DFT results

GGA-PBEsol gives monoclinic In2GaAl2P5 in Cm (+2.25% biaxial strain in the (100) plane) an a-axis lattice constant of 13.17 angstrom, a b-axis lattice constant of 4.062 angstrom, a c of 9.967 angstrom, a density of 3.690 g cm⁻³, an avg. NN distance rNN of 2.416 angstrom and a shortest center-to-vertex distance in the In coordination polyhedron of 2.537 angstrom.
GGA-PBE predicts that HfSiO4 in Cmmm (-3% biaxial strain in the (001) plane) has an a-axis lattice constant of 6.180 angstrom, a b-axis lattice constant of 6.366 angstrom, a c of 3.036 angstrom, a density of 7.524 g cm⁻³, an avg. NN distance rNN of 1.837 angstrom and a shortest center-to-vertex distance in the Hf coordination polyhedron of 2.040 angstrom. Experimentally, unstrained HfSiO4 (hafnon, zircon type, I41/amd) has a density of 6.976 g/cm³ (from X-ray cell).
GGA-PBEsol predicts that monoclinic indium monoantimonide in C2/m has an a-axis lattice constant of 4.991 angstrom, a b-axis lattice constant of 3.945 angstrom, a c of 5.363 angstrom, a density of 7.472 g cm⁻³, an avg. NN distance rNN of 3.181 angstrom and a β angle of the conventional unit cell of 95.17 °. When InSb (F-43m) is measured, the density is 5.78 g/cm³ (300 K).
GGA-PBE gives orthorhombic Nb2WRuO8 in Cmm2 (+1% biaxial strain in the (001) plane) an a-axis lattice constant of 6.972 angstrom, a b-axis lattice constant of 7.026 angstrom, a c of 5.708 angstrom, a density of 7.112 g cm⁻³, an avg. NN distance rNN of 2.010 angstrom and a shortest center-to-vertex distance in the Ru coordination polyhedron of 2.010 angstrom.
GGA-PBEsol gives hexagonal Ni2PAs in P-6m2 an a-axis lattice constant of 3.497 angstrom, a c of 4.913 angstrom, a density of 7.127 g cm⁻³, an avg. NN distance rNN of 2.352 angstrom, a shortest center-to-vertex distance in the Ni coordination polyhedron of 2.341 angstrom and a maximum distance from Ni to its first-shell neighbors of 2.542 angstrom.
GGA-PBEsol predicts that tetragonal Bi2TaNb3Ge4Sb2 in I4mm has an a-axis lattice constant of 5.290 angstrom, a c of 16.54 angstrom, a density of 10.13 g cm⁻³ and an avg. NN distance rNN of 2.756 angstrom.
GGA-PBE predicts that Bi2O2Se in I4/mmm (+1.5% uniaxial strain along [001]) has an a-axis lattice constant of 3.914 angstrom, a c of 12.58 angstrom, a density of 9.116 g cm⁻³, an avg. NN distance rNN of 2.541 angstrom, a shortest center-to-vertex distance in the Bi coordination polyhedron of 2.343 angstrom and a maximum distance from Bi to its first-shell neighbors of 2.343 angstrom. Experimentally, unstrained Bi2O2Se (tetragonal layered, I4/mmm) has a = 3.88, c = 12.16 Å.
DFT-LDA gives rock-salt AgF in Fm-3m an a-axis lattice constant of 4.788 angstrom, a density of 7.677 g cm⁻³, an avg. NN distance rNN of 2.394 angstrom, a shortest center-to-vertex distance in the F coordination polyhedron of 2.394 angstrom and a maximum distance from F to its first-shell neighbors of 2.394 angstrom. As measured, AgF (Fm-3m) has a = 4.92 Å (rocksalt, 298 K) and a density of 7.076 g/cm³ (293 K).
r2SCAN meta-GGA gives hexagonal Ta2Al3C4 in P6_3/mmc (+1% uniaxial strain along [1-100]) an a-axis lattice constant of 3.304 angstrom, a c of 21.45 angstrom, a density of 8.091 g cm⁻³, an avg. NN distance rNN of 2.054 angstrom, a shortest center-to-vertex distance in the Ta coordination polyhedron of 2.207 angstrom and a maximum distance from Ta to its first-shell neighbors of 2.467 angstrom.
GGA-PBEsol predicts that rhombohedral SrHfO2 in R3m has an a-axis lattice constant of 3.599 angstrom, a c of 19.50 angstrom, a density of 6.790 g cm⁻³ and an avg. NN distance rNN of 2.115 angstrom.
GGA-PBEsol predicts that CuCrO2 in C2/m (+0.8% uniaxial strain along [001]) has an a-axis lattice constant of 4.921 angstrom, a b-axis lattice constant of 2.952 angstrom, a c of 6.005 angstrom, a density of 5.834 g cm⁻³, an avg. NN distance rNN of 1.877 angstrom and a shortest center-to-vertex distance in the O coordination polyhedron of 1.845 angstrom.
GGA-PBE predicts that Th2Zn17-type Nd2Fe15Si2 has an a-axis lattice constant of 8.403 angstrom and a c of 12.61 angstrom.
GGA-PBEsol predicts that orthorhombic Si3C2Ge in Pmm2 (+1.6% biaxial strain in the (010) plane) (remark: doubtful: the k-mesh, or the interpolation on it, may be too coarse) has an a-axis lattice constant of 3.138 angstrom, a b-axis lattice constant of 10.46 angstrom, a c of 4.883 angstrom, a density of 3.750 g cm⁻³, an avg. NN distance rNN of 1.994 angstrom and a shortest center-to-vertex distance in the Ge coordination polyhedron of 2.315 angstrom.
PBE+U gives monoclinic KCoAs3O9 in Cc an a-axis lattice constant of 12.13 angstrom, a b-axis lattice constant of 7.061 angstrom, a c of 10.35 angstrom and a β angle of the conventional unit cell of 90.80 °.
GGA-PBEsol predicts that hexagonal TaNb4P5 in P-6m2 (+1% biaxial strain in the (0001) plane) has an a-axis lattice constant of 3.320 angstrom, a c of 16.48 angstrom, a density of 7.464 g cm⁻³, an avg. NN distance rNN of 2.527 angstrom, a shortest center-to-vertex distance in the Nb coordination polyhedron of 2.526 angstrom and a maximum distance from Nb to its first-shell neighbors of 2.529 angstrom.
r2SCAN meta-GGA gives trigonal GeTiO4 in P312 (+1% biaxial strain in the (0001) plane) an a-axis lattice constant of 5.629 angstrom, a c of 9.391 angstrom, a density of 2.377 g cm⁻³, an avg. NN distance rNN of 1.752 angstrom, a shortest center-to-vertex distance in the Ge coordination polyhedron of 1.721 angstrom and a maximum distance from Ge to its first-shell neighbors of 1.739 angstrom.
r²SCAN+D3(BJ) gives hexagonal TaWS2Se2 in P-6m2 (+1.5% biaxial strain in the (0001) plane) an a-axis lattice constant of 3.361 angstrom, a c of 12.54 angstrom, a density of 7.939 g cm⁻³, an avg. NN distance rNN of 2.509 angstrom, a shortest center-to-vertex distance in the W coordination polyhedron of 2.542 angstrom and a maximum distance from W to its first-shell neighbors of 2.542 angstrom.
GGA-PBE predicts that cubic Sm4NiGa6Al6 in Im-3m has an a-axis lattice constant of 8.691 angstrom.
r2SCAN meta-GGA predicts that orthorhombic HfNbTi2Si4 in Pmmm (at 2.5 GPa) has an a-axis lattice constant of 3.629 angstrom, a b-axis lattice constant of 4.454 angstrom, a c of 7.552 angstrom, a density of 6.522 g cm⁻³, an avg. NN distance rNN of 2.593 angstrom and a shortest center-to-vertex distance in the Si coordination polyhedron of 2.559 angstrom.
rev-vdW-DF2 predicts that hexagonal carborundum in P6_3/mmc (at 4 GPa) has an a-axis lattice constant of 3.082 angstrom, a c of 6.433 angstrom, a density of 2.517 g cm⁻³, an avg. NN distance rNN of 1.779 angstrom, a shortest center-to-vertex distance in the Si coordination polyhedron of 1.779 angstrom and a maximum distance from Si to its first-shell neighbors of 1.779 angstrom. When SiC (4H, P63mc) at ambient pressure is measured, the density is 3.2 g/cm³.
GGA-PBE predicts that rhombohedral Ca2F3Cl in R3m has an a-axis lattice constant of 3.899 angstrom, a c of 23.83 angstrom, a density of 2.740 g cm⁻³, an avg. NN distance rNN of 2.382 angstrom, a shortest center-to-vertex distance in the Ca coordination polyhedron of 2.260 angstrom and a maximum distance from Ca to its first-shell neighbors of 2.546 angstrom.
PBE+D3(BJ) gives WMoP2Br2 in P-6m2 (at 4 GPa) an a-axis lattice constant of 3.149 angstrom, a c of 11.95 angstrom, a density of 8.112 g cm⁻³, an avg. NN distance rNN of 2.522 angstrom, a shortest center-to-vertex distance in the Br coordination polyhedron of 2.611 angstrom and a maximum distance from Br to its first-shell neighbors of 2.611 angstrom.
GGA-PBEsol gives Ga3AlO6 in Cm (-1.5% biaxial strain in the (010) plane) an a-axis lattice constant of 11.97 angstrom, a b-axis lattice constant of 3.033 angstrom, a c of 5.688 angstrom, a density of 5.506 g cm⁻³, an avg. NN distance rNN of 1.843 angstrom and a shortest center-to-vertex distance in the O coordination polyhedron of 1.817 angstrom.
PBE+D3(BJ) predicts that PbCdO2 in Pmma (remark: doubtful) has an a-axis lattice constant of 4.787 angstrom and a c of 5.340 angstrom.
DFT-LDA predicts that monoclinic Mg3Zn5O8 in Pm (+1% uniaxial strain along [001]) has an a-axis lattice constant of 7.526 angstrom, a b-axis lattice constant of 3.213 angstrom, a c of 7.630 angstrom, a density of 4.768 g cm⁻³, an avg. NN distance rNN of 1.950 angstrom and a shortest center-to-vertex distance in the O coordination polyhedron of 1.940 angstrom.
GGA-PBEsol gives tetragonal TiTaRu2 in P4/mmm an a-axis lattice constant of 3.068 angstrom, a c of 6.280 angstrom, a density of 12.11 g cm⁻³, an avg. NN distance rNN of 2.660 angstrom, a shortest center-to-vertex distance in the Ru coordination polyhedron of 2.642 angstrom and a maximum distance from Ru to its first-shell neighbors of 3.263 angstrom.
DFT-LDA predicts that Pd in Fm-3m has an a-axis lattice constant of 3.843 angstrom, a density of 12.46 g cm⁻³ and an avg. NN distance rNN of 2.717 angstrom. As measured, it has a = 3.89 Å (cubic) and a density of 12 g/cm³ (near STP).
rev-vdW-DF2 gives trigonal TaMoSe2Te2 in P3m1 (+2.4% biaxial strain in the (0001) plane) an a-axis lattice constant of 3.573 angstrom, a c of 13.36 angstrom, a density of 7.754 g cm⁻³, an avg. NN distance rNN of 2.660 angstrom, a shortest center-to-vertex distance in the Te coordination polyhedron of 2.751 angstrom and a maximum distance from Te to its first-shell neighbors of 2.808 angstrom.
GGA-PBE predicts that monoclinic Li2TaNbO6 in C2/c has an a-axis lattice constant of 5.099 angstrom, a b-axis lattice constant of 9.721 angstrom, a c of 10.29 angstrom, a density of 5.086 g cm⁻³, an avg. NN distance rNN of 1.983 angstrom and a β angle of the conventional unit cell of 100.6 °.
rev-vdW-DF2 gives trigonal TaWS3Te in P3m1 an a-axis lattice constant of 3.336 angstrom, a c of 12.60 angstrom, a density of 8.047 g cm⁻³ and an avg. NN distance rNN of 2.502 angstrom.
GGA-PBEsol gives tetragonal CuZn2GaS4 in I-42m an a-axis lattice constant of 5.324 angstrom, a c of 10.59 angstrom, a density of 4.340 g cm⁻³, an avg. NN distance rNN of 2.289 angstrom, a shortest center-to-vertex distance in the Ga coordination polyhedron of 2.290 angstrom and a maximum distance from Ga to its first-shell neighbors of 2.290 angstrom. When CuZn2GaS4 (I-42m) is measured, a = 5.363, c = 10.587 Å (299 K, diffraction).
GGA-PBEsol predicts that an atomically thin sheet of WVSe2Te2 (+6% uniaxial strain along a shortest lattice vector) has an a-axis lattice constant of 3.431 angstrom, a b-axis lattice constant of 6.026 angstrom, an avg. NN distance rNN of 2.568 angstrom, a thickness between the outermost atoms of 3.823 angstrom, a shortest center-to-vertex distance in the W coordination polyhedron of 2.502 angstrom and a transverse in-plane strain ε_trans of -1.155 %.